Computed values

cubic EuOs<sub>4</sub>Sb<sub>12</sub> (Im-3); HSE; calculated bandgap: 0.30 eV
V2CAs (P63/mmc); MS2; a-axis lattice constant: 3.089 angstrom; length of lattice vector c: 11.246 angstrom [lab value: a = 3.111, c = 11.39 Å (293 K, powder XRD)]
monoclinic KYbW (KYbW<sub>2</sub>O<sub>8</sub>) (C2/c); r2SCAN+D3 (remark: in its own antiferromagnetic order); magnetic moment: 0.00 μB per atom
Fe2MnGa (Fm-3m); HSE06+D3; volume per atom: 13.3 Å³/atom
monoclinic potassium hexafluoroyttrate; HSEsol (remark: the highest polar mode's); TO(Γ) frequency: 420 cm-1
MgAl2O4 spinel (Fd-3m); rev-vdW-DF2; P-wave velocity: 9.54 km/s; transverse speed of sound: 5.32 km/s; Debye temperature: 817 K [lab value: longitudinal speed of sound = 9.714 km/s (spinel, single crystal, 298 K, Hill average from single-crystal elastic constants, ultrasonic pulse), transverse speed of sound = 5.65 km/s (spinel, isotropic polycrystalline average), Debye temperature = 879 K (spinel, 298 K, from elastic constants, from room-temperature elastic data)]
rock-salt RbF (Fm-3m); PBE0; ε<sub>inf</sub>: 1.97 [lab value: electronic permittivity = 1.9 (table mostly at 300 K)]
GdB6 (Pm-3m); GGA-PBEsol; ΔE<sub>f</sub>: -0.46 eV/atom
olivine lithium ferrophosphate; PBE+U (remark: in its own antiferromagnetic order); magnetic moment: 0.00 μB per atom [lab value: saturation moment per atom = 0.6286 μB (orthorhombic olivine, single crystal, in a saturating field, 5 K, pulsed-field magnetization)]
inverse spinel cobalt gallate (Imma); r2SCAN+D3; calculated minimum direct band gap: 0.88 eV
cubic Ni<sub>2</sub>ZrAl (Fm-3m); revPBE+D3; volume per atom: 13.7 Å³/atom
rutile nickel difluoride (P4<sub>2</sub>/mnm); r2SCANh; incompressibility: 129 GPa [lab value: bulk modulus = 119 GPa]